DFT results

Experimentally, KTaO3 (Pm-3m) has a band gap of 3.4 eV. PBEsol gives KTaO3 in Pm-3m a calculated E_g of 2.08 eV.

Experiment gives WS2 (R3m) an optical gap of 2.02 eV (film, 1 layer, photoluminescence band centre). HSE06@PBE gives a 2D sheet of 3R-tungsten disulfide in R3m, rhombohedral (1 layer) (remark: doubtful: the step to a band edge, which was taken from another method's bands, may not hold here) a calculated E_g of 2.61 eV.

Experimentally, bulk SnSe2 (1T layered hexagonal (trigonal), P-3m1) has a band gap of 1.0 eV (optical absorption). HSEsol predicts that a 2D sheet of 1T-tin diselenide in P-3m1, trigonal (4 layers) has a calculated E_g of 1.17 eV.

In experiments on bulk InN (zincblende, F-43m), the band gap is 0.61 eV (direct). LDA gives zinc-blende indium nitride(110) (7.1 Å film) a calculated E_g of 0.73 eV.